DFT results

[GFN1-xTB (tight binding)] In₃Ga₂P₅ [R3m]: bulk modulus = 70 GPa
[r2SCAN] Na₂BiSbO₆ [R3], (0001)-plane biaxial strain: +1%: atomic volume = 13.8 Å3/atom
[GW (G₀W₀@PBE)] diamond cubic silicon [Fd3̄m]: computed energy band gap = 1.16 eV; vs measured: band gap = 1.11 eV (300 K)
[PBEsol] Si₃C₂Ge [P3m1], at 6 gigapascals: a = 3.025 Å, unit-cell parameter c = 18.87 Å, theoretical density = 4.016 g cm⁻³, mean nearest-neighbour distance = 2.025 Å
[PBE+D3(BJ)] Al₄TeSeS₂ [P3m1]: bulk modulus = 31 GPa
[PBE] AgAu₇ [Fm3̄m]: Poisson's ratio (Voigt–Reuss–Hill average) = 0.408, aggregate compressional wave velocity VP = 3.132 km s⁻¹, polycrystalline transverse sound velocity = 1.234 km s⁻¹, ΘD (elastic) = 159.0 K
[MACE-MPA-0 (machine-learned potential)] Mn₂PtPd₃Ni₆ [Pmm2]: bulk modulus = 174 GPa
[PBEsol] wurtzite cadmium selenide (remark: without LO-TO splitting): highest Γ-point phonon frequency = 185 1/cm
[PBEsol] Ti₂HfCN₂ [I4/mmm]: elastic stiffness c33 = 644.1 GPa, elastic stiffness c44 = 178.0 GPa, Drude plasma energy ħω_p averaged over directions = 6.239 eV, basal-plane Drude plasma energy ħω_p = 6.083 eV, ħω_p,c = 6.540 eV, direction-averaged resistivity scaling figure of merit (ρ0λ) = 8.435 10⁻¹⁶ Ω m²
[LDA] ZnGeTe2 [R-3m]: atomic volume = 23.7 Å3/atom
[r2SCAN] BiSbO2Te2 [Cmmm], at 4.5 GPa: atomic volume = 22.5 Å3/atom
[LCBOP (force field)] carbon (C) [Fd3̄m], (001)-plane biaxial strain: +3.6%: atomic volume = 6.0 Å3/atom; vs measured: unstrained C (Fd-3m): volume = 5.67 Å³/atom (303 K, diffraction)
[PET-OMAD-S (machine-learned potential)] LiCuI₂ [Pmn2₁]: minimum optical phonon frequency ω_min at the Γ point (imaginary modes negative) = 30.05 1/cm
[PBEsol] SnSi₄Ge₅ [I4̄m2], uniaxial strain ε = -0.5% along [110]: strain-induced change in total energy = 0.192 meV per atom, longitudinal stress in uniaxial tension (+) or compression (−) = -0.481 GPa
[LDA] MoWSe₄ [P6̄m2]: atomic volume = 19.5 Å3/atom
[MACE-MPA-0 (machine-learned potential)] Pb₄C₃Ge [Amm2]: atomic volume = 21.8 Å3/atom
[PET-OMat-S (machine-learned potential)] RbO [P6̄2m]: atomic volume = 22.1 Å3/atom
[SCAN] SnSSe, sheet, in-plane εxx = εyy = +2% (remark: doubtful): CBM depth below vacuum = 5.51 eV
[HSE06] K6NI3 [Fm-3m]: computed min. direct gap = 0.649 eV
[r2SCAN] Ge2Bi2Te, sheet: electronic DOS in a window of about ±0.2 eV centered on the Fermi energy = 0.522 states/eV per atom
[GLLB-SC] SnZnSe₂, sheet: computed energy band gap = 2.50 eV
[r2SCAN+D3(BJ)] WMo₃S₄Se₄ [P3m1], (0001)-plane biaxial strain: +2%: a = 3.299 Å, unit-cell parameter c = 25.15 Å, theoretical density = 6.415 g cm⁻³, mean nearest-neighbour distance = 2.471 Å, minimum first-shell distance around Mo = 2.424 Å, maximum first-shell bond length around molybdenum = 2.534 Å
[PET-OMat-S (machine-learned potential)] CoAgCu [P3m1]: formation energy = 0.28 eV per atom
[r2SCAN] CoNiAl₂ [P2₁], uniaxial strain ε = -3% along [100]: maximum first-shell bond length around aluminum = 2.872 Å, mean strain normal to the load axis = 0.856 %
[HSE06] InGaN₂ [Pna2₁]: computed energy band gap = 1.75 eV; vs measured: In0.5Ga0.5N (alloy, wurtzite, P63mc): band gap = 1.75 eV (film, 295 K, optical absorption)
[PBE] Ti₂Mo₂CN [I4̄m2], ε_biax = +2.4% in the (100) plane, all other strains zero: mean nearest-neighbour distance = 2.039 Å, minimum first-shell distance around N = 2.059 Å, maximum first-shell bond length around nitrogen = 2.175 Å
[PBEsol] barium ditelluride (BaTe₂) [I4/mcm], (001)-plane biaxial strain: +1%: computed min. direct gap = 1.134 eV
[PBE+D3(BJ)] Ta₂WMoS₈ [Pmm2]: electronic DOS in a window of about ±0.4 eV centered on the Fermi energy = 0.415 states/eV per atom
[PBE+U] CaVF5 [C2/c]: formation energy = -3.69 eV per atom
[LDA] TaRu₃ [R3̄m]: electronic DOS in a window of about ±0.4 eV centered on the Fermi energy = 1.114 states/eV per atom
[PBEsol] D03-ordered triiron aluminide: a = 5.662 Å, theoretical density = 7.120 g cm⁻³, mean nearest-neighbour distance = 2.452 Å, minimum first-shell distance around Al = 2.452 Å, maximum first-shell bond length around aluminum = 2.452 Å; vs measured: a = 5.792 Å (BiF3 type (D03)), density = 6720 kg/m³ (DO3, nominal Fe3Al, alloy listed with about 2.5 wt% Cr and 1 wt% Nb)
[PBE] AuCuSn₂ [P3̄m1], (0001)-plane biaxial strain: +0.8%: lattice strain perpendicular to the (0001) planes = -0.538 %